First-principles data

compound & space group & system & method & result & measured \\
\hline
MoO3-II & - & -1.5% uniaxial strain along [001] & MS-B86bl & calculated direct band gap 3.102 eV & MoO3 (orthorhombic alpha-MoO3, Pnma): smallest direct gap = 3.2 eV (nanostructure, diffuse reflectance spectroscopy) \\
ordered Ga0.75Al0.25Sb & P-43m, #215 & at 4 GPa & DFT (PBEsol) & lowest zone-center optical phonon frequency (negative if imaginary) 36.54 1/cm; average κL at 300 K 24.15 W m-1 K-1; mean κ_lat of the monoisotopic crystal at T = 300 K 24.72 W m-1 K-1 & - \\